DFT results

crystal  space group  system  measured  theory  remark  computed smallest valence-to-conduction band gap at the same k-point [eV]
Ge₆Si₅Sn  Pmm2  -1% uniaxial strain along [100]  -  GFN1-xTB (tight binding)  -  0.254
rhombohedral Bi₂Se₃  R3̄m  -0.8% biaxial strain in the (0001) plane  unstrained Bi2Se3 (rhombohedral tetradymite, R-3m): band gap = 0.22 eV (10 K, luminescence)  LDA  doubtful: the gap is so narrow that the bands may be crossed or inverted  0.080
Al3GaN4  Pm-3m  -  Al0.75Ga0.25N (alloy, wurtzite, P63mc): band gap = 5.25 eV (film, 300 K, deep-UV photoluminescence)  LDA  -  1.845
ordered GaTe₀.₅Se₀.₅  P6₃mc  -1.5% biaxial strain in the (0001) plane  GaTe0.5Se0.5 (alloy, monoclinic, C2/m): band gap = 1.8 eV (nanostructure, photoluminescence)  PBE0@PBE  -  1.922